DFT results

At the HSE06 level, a SrCaNF(11$\bar{2}$0) slab (space group No. 160) (5.4 Å film) shows an electron affinity (EA) of 1.8 eV.
According to vdW-DF3-opt1, an Y$_5$Sc$_4$In$_4$(101) slab (space group No. 87) (4.4 Å film) has an electronic DOS in a window of about ±0.2 eV centered on the Fermi energy of 1.103 states/eV per atom.
At the N12-SX level, Zn2AlNO2 (space group Cmc21) shows a calculated minimum vertical band gap of 3.530 eV.
According to r²SCAN, the (001) surface of VSi2O6 (space group C2/c) (5.0 Å film) has a calculated band gap of 0.9 eV.
According to DD-RSH-CAM, the $\mathrm{Cu_{Nb}}$ defect in fergusonite YNbO$_4$ (space group No. 15) (1 in 4) has a calculated largest E$_g$ near the Fermi energy of 3.093 eV and a calculated HOMO-LUMO gap of 2.921 eV. Experiment gives undoped YNbO4 (C2/c) a band gap of 4.1 eV (powder, absorption edge and luminescence excitation).
At the SevenNet-l3i5 (machine-learned potential) level, the $\mathrm{Vac_{Pt}}^{0}$ defect in CaPdPtGe$_2$ (space group No. 119) (25-atom cell, from the pure elements) shows an E$_f$ of 1.3 eV.
At the PET-MAD-S 1.6+D3(BJ) (machine-learned potential) level, Hf$_3$TiS$_5$Se$_3$ (space group No. 8) (remark: without LO-TO splitting) shows a maximum zone-center phonon frequency (no LO-TO splitting) of 324 cm^-1.
At the MACE-MPA-0 (machine-learned potential) level, a RuCo$_3$(11$\bar{2}$0) slab (space group No. 187) (5.1 Å film) shows a surface formation energy of 2.5 J m⁻².